Calculated properties

K6MgO4 in P63mc, (10-10) surface, ending in K over 2 K, from the bulk band edges; r2SCAN (remark: The ionisation energy lies outside the usual range, so it may be wrong); ionization potential 1.67 eV
monoclinic iron(III) tantalate in P2/c, (001) surface plane, top layer 2 O, then FeTa, from the bulk band edges; r²SCAN+U; E_vac − E_CBM 4.76 eV
paramontroseite vanadium dioxide; r²SCAN+U; cell volume per atom 10.7 Å3/atom [measured: volume 11.21 Å³/atom (diffraction)]
4H-silicon carbide, Al_Si-Sc_Si associate; HSE06 (remark: another spin is within 0.1 eV); defect magnetic moment μ in the q = 0 state 0 μB
rhombohedral Zr4O in R-3, (01-12) surface plane, top layer 2 Zr, then O; r2SCAN; WF 3.10 eV
monoclinic Zn3Te2Se in Cc, Ni_Zn defect, Wyckoff position 4a (0.0, 0.24, 0.52); r²SCAN+rVV10 with HSE06 band edges; number of unpaired electrons in the +1 charge state 3; number of unpaired electrons in the 0 charge state 2; number of unpaired electrons in the -1 charge state 1
MgSi0.75Ge0.25P2 in I-42d, chemically disordered alloy; r2SCAN; cell volume per atom 21.1 Å3/atom
orthorhombic Sr3AlAs3 in Cmce, (201) surface plane, top layer Sr, then As, Sr, As, Al, Sr, As and Sr; r²SCAN+rVV10; azimuthally averaged tensile surface stress 0.5 N/m
monoclinic ordered Ca3SbAs0.5P0.5 in P2_1/c, Fe_Ca defect, at (0.37, 0.05, 0.25) on a 4e lattice site; HSE06 (remark: further charges may be stable); charge-state transition level (+/0) referenced to the VBM 0.41 eV; charge-state transition level (+/0) under the CBM 1.29 eV
Ba3Si4P6 in P21/m, C on P's site, site 4f at 0.29 0.0 0.18, in the growth that favours it most; r²SCAN with HSE06 band edges; formation energy (E_F = E_g/2) 2.60 eV
orthorhombic CuSnIrS4 in Imma, (100) surface plane, top layer Sn, then S, from the bulk band edges; HSE06; ionization potential 5.25 eV
monoclinic hafnium oxide, V_Hf-V_O associate; r2SCAN (remark: the host may rearrange around v_Hf–v_O(+2); a lower state of v_Hf–v_O(+2) may be missing; the host may rearrange around v_Hf(0)); pair binding energy (V_Hf^0 + V_O^2+ ⇌ (V_Hf–V_O)^2+, positive = bound) 0.75 eV